Computed values

monoclinic Ta₂CSeS [P2/m] by vdW-DF-cx -> density of states within about 0.4 eV of the Fermi level 0.240 states/eV per atom
monoclinic MnPd₃Pt₂ [C2] by PBEsol (remark: not the ground state) -> energy of mixing from MnPt5 and MnPd5 in the C2/m structure -28.12 meV/atom, Poisson's ratio (Hill average) 0.350, longitudinal speed of sound in a polycrystal 4.610 km/s, transverse speed of sound in a polycrystal 2.212 km/s, elastic Debye temperature 303.4 K
AgCu7 [I4/mmm] by EAM (force field) -> lowest optical phonon at the zone centre (negative if imaginary) 105.1 cm⁻¹
Ba8AuIn2 [C2/m], (001) surface, 22.7 Å film by r2SCAN+D4+SOC (remark: doubtful: the cells may differ in a second way, such as a distortion that only some of them made, so their differences needn't come from the stated change) -> work function 2.1 eV
α-sodium monouranate, (100) surface plane, 8.5 Å thin film by r2SCAN -> electron affinity 4.2 eV
orthorhombic Rb₃TaSe₂Po₂ [Fmm2], (110) surface plane, 8.5 Å thin film by LDA -> electron affinity 3.2 eV
Fe8Si [I4/mmm], (100) surface, 10.9 Å film by PBEsol (remark: doubtful) -> surface energy 3.2 J/m²
Ca2AgN [Cmcm] by vdW-DF3-opt2 (remark: doubtful: it includes the strain energy of another functional's geometry) -> formation energy -0.8 eV per atom
BiInSe3 [Pnma] by HSE06 -> calculated band gap 1.9 eV; vs measured: BiInSe3 (alloy, R-3m): band gap = 0.85 eV (film, optical)
rhombohedral Cd₄HgSe₂Te₃ [R3m], (010) surface plane, 6.7 Å thin film by r2SCAN -> surface energy 0.3 J/m²
rhombohedral HfTaCN [R3̄m] by r2SCAN -> formation energy -1.2 eV per atom
VRuAg2 [P4/nmm] by HSE06 -> density of states within about 0.2 eV of the Fermi level 0.435 states/eV per atom